| compound | symmetry | system | method | remark | result | observed |
|---|---|---|---|---|---|---|
| tetragonal ordered Mg₀.₆Zn₀.₄S | I4/mmm | - | SevenNet-l3i5 (machine-learned potential) | without LO-TO splitting | highest-frequency Γ mode without LO–TO splitting 284 cm^-1 | - |
| cubic germanium | Ia3̄ | -2% biaxial strain parallel to (111) | GFN1-xTB (tight binding) | - | average volume per atom 22 Å3/atom | unstrained Ge (Fd-3m): volume = 22.63 Å³/atom (diffraction) |
| tetragonal AlNbRu₆ intermetallic | P4/mmm | +3.6% biaxial strain parallel to (001) | r²SCAN | - | average volume per atom 14 Å3/atom | - |
| orthorhombic lead palladium telluride PbPd₃Te₄ | Pmmm | - | MACE-MPA-0 (machine-learned potential) | doubtful: it relaxed to a cell whose proportions differ from the given one's by over 8% | formation energy per atom -0.2 eV/atom | - |